Computed values

compound	symmetry	system	expt.	functional	remark	top optical phonon [cm⁻¹]
Ba2InSbTe5	Cmc21	-	-	MACE-MPA-0 (machine-learned potential)	without LO-TO splitting	167
InAlSb2	P-4m2	-	-	PBE	without LO-TO splitting	303
CdZn2PSb	P4mm	-	-	PET-OMat-S (machine-learned potential)	without LO-TO splitting	209
SnSiO4	Ima2	-	-	MACE-MPA-0 (machine-learned potential)	without LO-TO splitting	1047
SnZrBa2O6	P4/mmm	-	-	rigid-ion Morse (force field)	without LO-TO splitting	846
NbAl2	P6/mmm	-	-	PBEsol	without LO-TO splitting	390
AlTlNP	R3m	-	-	PET-OMAD-S (machine-learned potential)	without LO-TO splitting	747
t-HfO2	-	-1% strain applied along the [001] axis	unstrained HfO2 (P21/c): highest zone-centre phonon 773 cm⁻¹ (Raman scattering)	PBEsol	without LO-TO splitting	676
GaMoTa2	Fm-3m	-	-	PBEsol	without LO-TO splitting	211
4H-SiC	P63mc	+3.6% biaxial strain in the (0001) plane	unstrained SiC (3-layer polytype, F-43m): highest zone-centre phonon 795 cm⁻¹ (Raman)	PBE	without LO-TO splitting	869
MgZn4O5	R-3m	-	-	rigid-ion Morse (force field)	without LO-TO splitting	720
CdI2-type MgBr2	-	under biaxial strain of -0.5% in the (0001) plane	-	LDA	doubtful; without LO-TO splitting	321
HgS	P6_3mc	under biaxial strain of +1.5% in the (0001) plane	unstrained HgS (P3121): highest zone-centre phonon 342 cm⁻¹ (Raman and infrared spectroscopy)	Stillinger-Weber (force field)	without LO-TO splitting	344
NbMoCo6	P-6m2	-	-	SevenNet-0 (machine-learned potential)	without LO-TO splitting	255
Cd4HgSe5	Imm2	-	-	Stillinger-Weber (force field)	without LO-TO splitting	256
SbTe2I	Pmma	-	-	PET-MAD-S 1.6 (machine-learned potential)	without LO-TO splitting	180